First-principles data

Formula  Symmetry  experimental value  Method  Result
lacunar spinel GaNb$_4$S$_8$  -  a = 9.985 Å (293 K, diffraction)  B3LYP  lattice constant a 10.161 Å
EuGa$_2$Se$_4$  Fddd  a = 12.736, b = 21.336, c = 21.579 Å (diffraction, on the paper's own axes)  r2SCAN0  lattice constant a 12.774 Å; lattice constant b 21.417 Å; lattice constant c 21.792 Å
CeSi  Pnma  a = 8.301, b = 3.966, c = 5.965 Å (295 K, neutron powder diffraction, on the paper's own axes)  r2SCAN+D3  lattice constant a 8.220 Å; lattice constant b 3.934 Å; lattice constant c 5.926 Å
Li$_2$In$_2$GeS$_6$  Cc  a = 12.165, b = 7.084, c = 12.131 Å (single crystal, 296 K, single-crystal diffraction, on the paper's own axes)  optB86b-vdW  lattice constant a 12.222 Å; lattice constant b 7.087 Å; lattice constant c 12.194 Å; cell angle β 110.38 degrees
brownmillerite Sr$_2$Co$_2$O$_5$  Ima2  a = 5.47, b = 5.574, c = 15.745 Å (brownmillerite, on the paper's own axes)  DFT (PBE)  lattice constant a 16.286 Å; lattice constant b 5.465 Å; lattice constant c 5.387 Å
Ruddlesden-Popper Ba$_3$Zr$_2$S$_7$  P4$_2$/mnm  a = 7.056, c = 25.371 Å (153 K, diffraction)  r2SCAN+D3  lattice constant a 7.092 Å; lattice constant c 25.341 Å
NbS$_2$Cl$_2$  C2/m  a = 6.278, b = 11.091, c = 6.693 Å (crystal structure determination, on the paper's own axes)  DFT (r2SCAN)  lattice constant a 6.315 Å; lattice constant c 6.995 Å; cell angle β 110.68 degrees
Bi12GeO20  I23  a = 10.146 Å (cubic, 298 K)  revPBE  lattice constant a 10.462 Å
CaNb2O6  Pbcn  a = 14.981, b = 5.749, c = 5.224 Å (powder, X-ray diffraction, on the paper's own axes)  B3LYP  lattice constant a 15.071 Å; lattice constant b 5.935 Å; lattice constant c 5.237 Å
GdCd$_4$O(BO$_3$)$_3$  Cm  -  DFT (PBE)  lattice constant a 8.025 Å; lattice constant b 15.928 Å; lattice constant c 3.565 Å; cell angle β 100.33 degrees
In$_4$(P$_2$S$_6$)$_3$  P2$_1$/c  -  vdW-DF-cx  lattice constant a 6.799 Å; lattice constant b 10.519 Å; lattice constant c 18.193 Å; cell angle β 107.36 degrees
cubic CaZrO3  Pm-3m  a = 4.02 Å (diffraction)  hybrid DFT (HSE06)  lattice constant a 4.102 Å